Computed values

formula  space group  system  functional  remark  result  lab value
BaSe2Te  P-421m  -  WC  doubtful: it includes the strain energy of another functional's geometry  E_f -1.08 eV atom⁻¹  -
ReSSe  F-43m  -  HSE12  -  calculated band-gap energy 1.25 eV  ReSSe (alloy, P-1): optical gap = 1.39 eV (exciton peak in optical absorption)
ZrRu2SiGe  P4/mmm  superlattice with 1/1 periodicity  DFT-PBEsol  -  B0 193 GPa  -
Mn4Al2InGa  P4/mmm  superlattice with 1/1 periodicity  DFT-PBEsol  -  density ρ 6.990 g/cc; mean nearest-neighbor separation 2.612 Å; lattice parameter a 3.889 Å; unit cell dimension c 7.199 Å; average bond length from In to its 12 closest atoms 2.735 Å; average bond length from Ga to its 12 closest atoms 2.632 Å  -
BaNiSn  C2/m  -  DFT (r2SCAN)  -  calculated band-gap energy 0.00 eV  -
Cs2CAs2  C2/m  -  hybrid DFT (HSE06)  -  calculated band-gap energy 1.98 eV  -
La2TeSO2  C2/m  superlattice with 4/4 periodicity  DFT-PBEsol  -  E_f -2.58 eV atom⁻¹  -
Au2Ti  Cmcm  -  DFT-PBEsol  -  total magnetic moment per atom 0.23 μB per atom  -
WC-type MoN  P-6m2  -  TPSS  -  cell volume per atom 10.2 Å³/atom  MoN (P63mc): volume = 10.01 Å³/atom (diffraction)
Y2C3N6  C2/m  -  HSE06+BSE  -  Eb (lowest direct exciton) 0.812 eV; first bright exciton energy EX 2.974 eV; R at 589 nm 14.05 %; refractive index at 589 nm 2.199  -
Hf4InGaC2  P-3m1  superlattice with 3/3 periodicity  DFT (r2SCAN)  -  density ρ 11.37 g/cc; mean nearest-neighbor separation 2.456 Å; lattice parameter a 3.297 Å; unit cell dimension c 42.95 Å; average bond length from Ga to its 12 closest atoms 3.106 Å; average bond length from In to its 12 closest atoms 3.211 Å  -
MgPbP2  I-42d  -  hybrid DFT (HSE06)  -  cell volume per atom 26.2 Å³/atom  -
Hf4WRu  P4/mmm  -  DFT-PBEsol  -  N(E) within ~0.4 eV of EF 1.232 states/eV per atom  -
LaCoGe2Si  I4mm  -  PET-OMat-S (machine-learned potential)  -  G_Hill 52.99 GPa; modulus of elasticity (Hill average) 134.5 GPa; elastic stiffness c11 160.5 GPa; elastic stiffness c12 69.44 GPa; elastic stiffness c13 60.44 GPa; elastic stiffness c33 171.7 GPa  -
Ir3Ni2  R-3m  -  DFT (r2SCAN)  -  calculated band-gap energy 0.00 eV  -
Fe6SiGe  P-4m2  superlattice with 2/2 periodicity  PET-OMat-S (machine-learned potential)  -  B0 155 GPa  -